At the r2SCAN level, Cu2O (space group Pn-3m) shows an atomic volume of 13 Å³/atom. When it is measured, the volume is 12.96 Å³/atom (diffraction). At the r2SCAN level, Si4GeC2Sn (space group Pm) (Pm order with 71% unlike pairs) shows an electronic density of states near the Fermi level (within about 0.4 eV) of 0.183 states/eV per atom. At the r2SCAN level, SnHfLaNaO6 (space group I-4) (+1.6% uniaxial strain along [110]) shows an E_strain of 2.376 meV/atom and an applied uniaxial stress (σ > 0 for tension) of 3.822 GPa. According to PBE, TiSrO3 (space group P4mm) (+1.6% biaxial strain in the (001) plane) (remark: doubtful: the cell's symmetry or starting geometry may have kept it from a lower structure) has an average in-plane stress (σxx + σyy)/2 (tensile > 0) of 4.747 GPa. At the PBE level, HfZrO4 (space group Pc) (at 3 GPa) shows a cell length a of 5.142 angstrom, a unit cell dimension b of 5.218 angstrom, a c of 5.320 angstrom, a D_calc of 7.872 g/cc, an average nearest-neighbor distance of 2.085 angstrom and a minimum first-shell coordination distance d_min of Hf of 2.053 angstrom. According to rev-vdW-DF2, BN (space group Fmm2) (-1% uniaxial strain along [010]) has a frequency of the lowest Γ-point optical mode (negative values denote imaginary frequencies) of 741.4 cm⁻¹. At the PET-OMAD-S (machine-learned potential) level, TiCuKN2 (space group P-4m2) (+1% biaxial strain in the (001) plane, other dimensions held) (remark: without LO-TO splitting) shows an ω_max(Γ) of 531 cm⁻¹. According to PBEsol, Heusler MnCo2Si has a magnetization M of 1.2 μ_B/atom. When it is measured, the saturation moment per atom is 1.23 μB (L2_1 Heusler). According to LDA, wurtzite CdSe (space group P63mc) has an atomic volume of 27 Å³/atom. Experimentally, CdSe (P63mc) has a volume of 28.05 Å³/atom (diffraction). According to PET-MAD-S 1.6+D3(BJ) (machine-learned potential), half-Heusler PtHfGe (remark: without LO-TO splitting) has an ω_max(Γ) of 194 cm⁻¹. According to PBE+U, TiAl2SrO6 (space group R32) (at 7.5 GPa) has a directional harmonic mean hole mass ⟨1/mh*⟩⁻¹ of 1.381 m_e. At the B3LYP level, Mg2Si (space group Fm-3m) shows a computed minimum direct energy gap of 3.047 eV. Experimentally, it has a smallest direct gap of 2.1 eV (fluorite, Γ15 to Γ1 transition, from optical spectra). According to PBE+U, FeCu2SiTe4 (space group Fmm2) (-1.6% biaxial strain in the (001) plane) has a largest local spin magnetic moment μ_spin of 3.519 Bohr magnetons. According to PBE+D3(BJ), Sn3ZrSe8 (space group P-3m1) (-1.5% uniaxial strain along [1-100]) has a mean transverse normal strain of 0.506 %. According to PBEsol, a sheet of PdTa2Se6 (+0.8% uniaxial strain in its plane, at right angles to a shortest lattice vector) has an electronic density of states near the Fermi level (within about 0.2 eV) of 0.165 states/eV per atom, an E_strain of 0.508 meV/atom and a 2D uniaxial stress σ (positive in tension) of 0.606 N/m. At the rev-vdW-DF2 level, MoSSe (space group P63mc) shows a computed band gap of 0.8 eV. Experiment gives MoSSe (P3m1) an optical gap of 1.68 eV (film, 1 layer, photoluminescence).